| formula | symmetry | system | method | remark | volume [Å³ per atom] | experiment |
|---|---|---|---|---|---|---|
| Bi4As2Se3 | P-3m1 | uniaxial strain ε = -2% along [1-100] | rVV10 | - | 29.0 | - |
| TiWMoSi6 | Fmm2 | - | PET-MAD-S 1.6 (machine-learned potential) | - | 13.4 | - |
| CuInW2O8 | C2/c | - | SevenNet-0+D3(BJ) (machine-learned potential) | - | 11.9 | volume = 11.68 Å³/atom (diffraction) |
| Hf2TaC2N | I4mm | - | PET-OMAD-S (machine-learned potential) | - | 11.5 | - |
| Pd2Si | P4/nmm | - | MS1 | - | 14.4 | Pd2Si (P-62m): volume = 13.94 Å³/atom (diffraction) |
| Na2YAgI5Br | P1 | - | DFT-PBEsol | - | 36.6 | - |
| Mn3GaN | Pm-3m | - | DFT-HSE06 | - | 14.5 | volume = 11.85 Å³/atom (diffraction) |
| ordered Ga0.25Al0.75P0.75As0.25 | Pmm2 | - | DFT-r2SCAN | - | 21.0 | - |
| SnCSi | Imm2 | - | DFT-r2SCAN | - | 17.1 | - |
| FeCoB | Ima2 | - | DFT-r2SCAN | - | 8.8 | - |
| Ti2Cu4Ni2B | I4/mmm | - | DFT-HSE06 | - | 12.1 | - |
| η-AuSn4 | Ccce | +0.8% uniaxial strain along [001] | r²SCAN+SOC | - | 25.5 | unstrained AuSn4 (Aea2): volume = 24.84 Å³/atom (diffraction) |
| MgCuZn | I4mm | - | PET-OMAD-S (machine-learned potential) | - | 14.6 | - |
| Rh2Ir | Immm | - | PET-OMAD-S (machine-learned potential) | - | 13.7 | - |
| Cd4MgTe5 | R3m | - | PET-MAD-S 1.6+D3(BJ) (machine-learned potential) | - | 34.2 | - |
| HfTi3Ru2Pt2Sb4 | C2 | - | DFT-r2SCAN | - | 19.8 | - |
| KAsS2 | P-3m1 | - | HISS | - | 22.7 | - |
| AlSn3Cu2 | Fmm2 | uniaxial strain ε = -2.4% along [010] | DFT-PBEsol | - | 18.7 | - |
| HfPt4Se9Te | P3m1 | - | r²SCAN+rVV10+SOC | - | 22.5 | - |
| CuBi2CrO6 | C2/m | - | PET-OMat-S (machine-learned potential) | doubtful: it relaxed to a cell whose proportions differ from the given one's by over 8% | 12.9 | - |
| Ti6SeO5 | P-62m | -2% biaxial strain in the (10-10) plane | DFT-PBEsol | - | 10.4 | - |
| LaPO4 | I41/a | - | rMS-RPBEl | - | 12.7 | LaPO4 (P21/c): volume = 12.74 Å³/atom (diffraction) |
| TlCdInI6 | P312 | - | optB88-vdW | - | 41.9 | - |
| CaMn2P2 | P21/m | - | DFT-r2SCAN | doubtful | 17.9 | - |
| ordered NbVGe0.5Si0.5 | P4mm | - | MACE-MPA-0 (machine-learned potential) | - | 15.0 | - |
| Ti3NbC4 | R-3m | - | optB88-vdW | - | 10.5 | - |
| AgCdAsO4 | I-4 | - | DFT-r2SCAN | - | 16.6 | - |
| AuRhIn2 | P4/mmm | - | r²SCAN+rVV10+SOC | - | 17.7 | - |
| Ga4PN2Sb | P-4m2 | - | DFT-HSE06 | - | 17.1 | - |
| InSb3STeSe4 | Cm | - | PET-OMAD-S+D3(BJ) (machine-learned potential) | - | 24.9 | - |
| PbCd3Se2Te2 | Cm | - | DFT (LDA) | - | 25.4 | - |
| K2ZnGeCl6 | R3 | - | r²SCAN+SOC | - | 31.8 | - |